Calculated properties

The (100) facet of lautite (CuAsS) (Pnma, orthorhombic) (film thickness 22.9 Å) was studied in r²SCAN (remark: doubtful: the gap is so narrow that the bands may be crossed or inverted), where its calculated direct band gap equals 0.282 eV.
Within HSE06, tetragonal zirconium(IV) oxide (100) (film thickness 9.1 Å) is found to have a calculated direct band gap of 4.515 eV. Experimentally, ZrO2 (tetragonal, P42/nmc) has a smallest direct gap of 5.87 eV (film, nanostructure, 5 nm layers in Al2O3 nanolaminate, Al2O3 absorption subtracted, optical transmission and reflection).
Al₃P₂As (100) (Imm2, orthorhombic) (film thickness 3.9 Å) was studied in HSE06@PBE, where its calculated direct band gap equals 3.156 eV.
Within r²SCAN, h-BN-type magnesium monoxide (0001) (film thickness 10.6 Å) is found to have a calculated direct band gap of 4.016 eV. In the lab, bulk MgO (Fm-3m) shows a band gap of 7.8 eV.
Within HSE06@PBE, the (11-20) surface of Cd3SeTe2 (P3m1) (4.6 Å film) is found to have a calculated direct band gap of 2.590 eV.
Within HSE06@PBE, ordered In₀.₅Ga₀.₅As₀.₅P₀.₅ (010) (Pmc2₁, orthorhombic) (film thickness 21.5 Å) is found to have a calculated direct band gap of 1.165 eV.
Within r²SCAN, Al₂CTe (R3m, rhombohedral) is found to have a calculated direct band gap of 0.748 eV.
Within HSE06, a sheet of α-SnS (Pnma) (3 layers) is found to have a calculated direct band gap of 1.959 eV. When bulk SnS (Pnma) is measured, the smallest direct gap is 1.23 eV (20 K, photoreflectance).
Within HSE06@PBE, Pb₆S₅Se (P-3m1, trigonal) is found to have a calculated direct band gap of 0.831 eV.
A free-standing 2D crystal of GaSe (gallium monoselenide) (P-6m2, hexagonal) (4 ML) was studied in HSE06@PBE, where its calculated direct band gap equals 1.791 eV. In the lab, bulk GaSe (ε, P-6m2) shows a smallest direct gap of 2.03 eV (single crystal, optical absorption).
brookite titanium(IV) oxide (010) (Pbca, orthorhombic) (film thickness 9.3 Å) was studied in r²SCAN, where its calculated direct band gap equals 3.042 eV. In the lab, bulk TiO2 (brookite, Pbca) shows a band gap of 3.0 eV.
Within PBEsol, ordered In₀.₂Ga₀.₈As (11-20) (R3m, rhombohedral) (film thickness 8.1 Å) is found to have a calculated direct band gap of 1.148 eV. As measured, In0.2Ga0.8As (alloy, F-43m) has a band gap of 1.13 eV (film, 300 K, direct, epitaxial single crystal on (100) GaAs, n = 1e17 to 1e18 cm-3, electroreflectance).
Within PBE+D3(BJ), a free-standing 2D crystal of ordered In₀.₅Ga₀.₅S (R3m, rhombohedral) (2 ML) is found to have a calculated direct band gap of 1.533 eV.
Within HSE06@PBE, Ta₂O₅ (ditantalum pentoxide) (Pmmn, orthorhombic) is found to have a calculated direct band gap of 4.546 eV. When Ta2O5 (Amm2) is measured, the band gap is 4.0 eV (powder, diffuse reflectance).
Zn₂MgO₃ (010) (Imm2, orthorhombic) (film thickness 9.8 Å) was studied in HSE06, where its calculated direct band gap equals 3.365 eV. As measured, Zn2MgO3 (alloy, P63mc) has a band gap of 3.99 eV (film, optical transmission).
GeSiN₂O (P2₁, monoclinic) was studied in PBE0@PBE, where its calculated direct band gap equals 5.913 eV.
The (111) facet of diamond (carbon) (H-terminated 6.2 Å slab) was studied in RPBE, where its calculated direct band gap equals 2.759 eV. In the lab, bulk C (diamond, Fd-3m) shows a smallest direct gap of 7.3 eV (Γ25'v to Γ15c).
ferroelectric lithium metaniobate (11-20) (film thickness 5.2 Å) was studied in PBE, where its calculated direct band gap equals 3.557 eV. In experiments on bulk LiNbO3 (R3c), the smallest direct gap is 4.12 eV (optical absorption).
Within HSE06, a sheet of ZrNCl (R-3m) (2 layers) is found to have a calculated direct band gap of 3.264 eV. Experimentally, bulk ZrNCl (R-3m) has a smallest direct gap of 3.4 eV (at an unstated temperature, by optical absorption).
In2SeS (R3m) was studied in HSE06@PBE, where its calculated direct band gap equals 1.042 eV.
Within HSE06@PBE, beta-indium(II) selenide (P6₃/mmc, hexagonal) is found to have a calculated direct band gap of 1.018 eV. When it is measured, the band gap is 1.34 eV (single crystal, 17 K, optical absorption edge).
3C-carborundum (110) (F-43m, cubic) (H-terminated 6.2 Å slab) was studied in PBEsol+D3, where its calculated direct band gap equals 2.322 eV. As measured, bulk SiC (3C, F-43m) has a smallest direct gap of 6.0 eV (298 K).
Within PBEsol, the (11-20) surface of In2PSb (R3m) (6.6 Å film) is found to have a calculated direct band gap of 0.531 eV.
ordered GaP₀.₆As₀.₄ (11-20) (R3m, rhombohedral) (film thickness 7.9 Å) was studied in r²SCAN, where its calculated direct band gap equals 1.893 eV. In the lab, GaP0.6As0.4 (alloy, F-43m) shows a smallest direct gap of 2.16 eV (polycrystal, 1e+17 carriers per cm³, 300 K, electroreflectance).
A free-standing 2D crystal of Ge₂PBr (Pmn2₁, orthorhombic) (number of layers: 1) was studied in PBE, where its calculated direct band gap equals 1.205 eV.
Within HSE06@PBE, ordered Mg₀.₅Zn₀.₅S₀.₅Se₀.₅ (11-20) (R3m, rhombohedral) (film thickness 8.1 Å) is found to have a calculated direct band gap of 3.530 eV.
ordered Si₀.₅Sn₀.₅ (11-20) (P6₃mc, hexagonal) (H-terminated 4.2 Å slab) was studied in r²SCAN, where its calculated direct band gap equals 3.274 eV.
The (11-20) surface of CuPt-ordered InGaP2 (R3m) (6.1 Å film) was studied in PBEsol, where its calculated direct band gap equals 0.728 eV. In experiments on bulk Ga0.5In0.5P (CuPt-ordered, R3m), the band gap is 1.85 eV (298 K, ordered alloy, smallest gap observed).
ScSbSeTe₂ (R3m, rhombohedral) was studied in HSE03, where its calculated direct band gap equals 1.269 eV.
A slab cut parallel to the (110) plane of CdS (cadmium monosulfide) (t ≈ 15 Å, outermost S atoms replaced with Te) was studied in HSE06@PBE, where its calculated direct band gap equals 1.328 eV.
AgNaClBr (R3m, rhombohedral) was studied in HSE06, where its calculated direct band gap equals 3.706 eV.
A free-standing 2D crystal of TiS₃ (titanium trisulphide) (P2₁/m, monoclinic) (2 ML) was studied in rVV10, where its calculated direct band gap equals 0.326 eV. Experimentally, bulk TiS3 (P21/m) has a band gap of 0.9 eV (77 K, photocurrent spectroscopy).